Within PET-OMat-S (machine-learned potential), LaRuIrB2 (I-4m2, #119) (remark: without LO-TO splitting) is found to have a top optical phonon of 586 cm⁻¹.

Within DFT-PBEsol, RhCu2In (P4/mmm) (+2.4% uniaxial strain along [001]) is found to have a lowest optical phonon at the zone centre (negative if imaginary) of 117.2 cm⁻¹.

Within DFT-r2SCAN, LaIr3Pt2 (P6/mmm) is found to have a resistivity from phonons at 300 K (in the basal plane) of 33.76 μΩ cm, a resistivity from phonons at 300 K (along c) of 26.15 μΩ cm, an electron-phonon coupling constant λ of 0.632 and an electrons' mean free path at 300 K of 3.780 nm.

BeAl2Te4 (I-4) was studied in DFT-r2SCAN (remark: without LO-TO splitting), where its top optical phonon equals 445 cm⁻¹.

Within SevenNet-l3i5+D3(BJ) (machine-learned potential), Cd2Sn2As2BiSb (C2, #5) (P = 1 GPa) (remark: doubtful: it relaxed to a cell whose proportions differ from the given one's by over 8%) is found to have a lowest optical phonon at the zone centre (negative if imaginary) of 27.88 cm⁻¹.

As measured, Pt3In (Pm-3m) has a volume of 15.86 Å³/atom (diffraction). Within MACE-MPA-0 (machine-learned potential), Cu3Au-type Pt3In is found to have a volume of 16.7 Å³ per atom.

When unstrained CdS (P63mc) is measured, the band gap is 2.42 eV. rock-salt cadmium sulfide (Fm-3m, #225) (uniaxially strained by +1% along [111]) was studied in PBEsol+D3(BJ) (remark: doubtful: the gap is so narrow that the bands may be crossed or inverted), where its calculated band gap equals 0.06 eV.

RbBaSrO6I (R3, #146) was studied in GW (G₀W₀@PBE), where its calculated band gap equals 4.42 eV.

Within DFT-PBEsol, NiAs-type IrSn (P63/mmc, #194) is found to have an elastic Debye temperature of 263.0 K.

LuSbTe (I4/mmm, #139) was studied in DFT-PBEsol, where its bulk modulus equals 69 GPa.

Within HSE06+D3(BJ), Cu2MoBr6 (R-3, #148) (under biaxial strain of +2.4% in the (0001) plane) is found to have a volume of 25.4 Å³ per atom.

Au2AgInSb (P3m1, #156) was studied in PET-OMat-S (machine-learned potential) (remark: without LO-TO splitting), where its top optical phonon equals 116 cm⁻¹.

BeHgMg2Se4 (R3m, #160) (lattice fixed to that of BeHgMg2S4) was studied in DFT-r2SCAN, where its calculated smallest direct gap equals 1.648 eV.

SbSO (I4/mmm) (+2% uniaxial strain along [110]) was studied in DFT-PBEsol, where its density of states within about 0.2 eV of the Fermi level equals 0.115 states/eV per atom, its energy relative to the unstrained cell equals 4.096 meV/atom and its uniaxial stress, positive in tension equals 3.663 GPa.

Within PET-OMat-S (machine-learned potential), Ag2GaBS4 (I-4, #82) is found to have an elastic constant C44 of 21.33 GPa, a Poisson's ratio (Hill average) of 0.365, a longitudinal speed of sound in a polycrystal of 4.671 km/s, a transverse speed of sound in a polycrystal of 2.152 km/s and an elastic Debye temperature of 269.9 K.

Within DFT-r2SCAN, BaRuP (P4/nmm, #129) is found to have a density of 5.433 g/cm³, a mean distance to the nearest neighbour of 2.665 Å, a lattice constant a of 4.056 Å, a lattice constant c of 10.01 Å and a mean distance from the Ba site to its 8 nearest neighbours of 3.412 Å.